Simulation summary

tetragonal NbOCl₂F [P4̄2₁m, #113] was studied in r²SCAN+rVV10, where its formation energy from the elements equals -2.38 eV per atom. Within DFT (r2SCAN), monoclinic Cd(IO₃)₂ (cadmium iodate) [C2/c, #15] is found to have a formation energy from the elements of -0.56 eV per atom. Within DFT-PBEsol, Co2VGa [Fm-3m] is found to have a formation energy from the elements of -0.34 eV per atom. As measured, it has a formation enthalpy of -113 kJ/mol (at 298 K, by direct synthesis calorimetry). Within DFT (r2SCAN), cubic AcOF (actinium oxyfluoride) [F4̄3m, #216] is found to have a formation energy from the elements of -4.09 eV per atom. Within DFT (r2SCAN), cubic NdPt₄Ge₁₂ [Im3̄, #204] is found to have a formation energy from the elements of -0.39 eV per atom. Within DFT (r2SCAN), hexagonal Ni₂SbTe [P6̄m2, #187] is found to have a formation energy from the elements of -0.20 eV per atom. Within DFT (r2SCAN), trigonal Rb₃RaH₅ [P3̄m1, #164] is found to have a formation energy from the elements of -0.33 eV per atom. trigonal Na₂Yb₃ [P3̄m1, #164] (spin-paired calculation) was studied in r²SCAN+rVV10, where its formation energy from the elements equals 0.06 eV per atom. tetragonal LaCuAs₂ [P4/nmm, #129] was studied in DFT (r2SCAN), where its formation energy from the elements equals -0.99 eV per atom. chalcopyrite zinc tin arsenide was studied in HSE06+D3, where its formation energy from the elements equals -0.22 eV per atom. In the lab, it shows a formation enthalpy of -58.6 kJ/mol. tetragonal Ir₃GaB₂ [I4̄m2, #119] was studied in DFT (r2SCAN), where its formation energy from the elements equals -0.24 eV per atom. Within DFT (r2SCAN), trigonal EuAl₂Ge₂ [P3̄m1, #164] is found to have a formation energy from the elements of -0.51 eV per atom.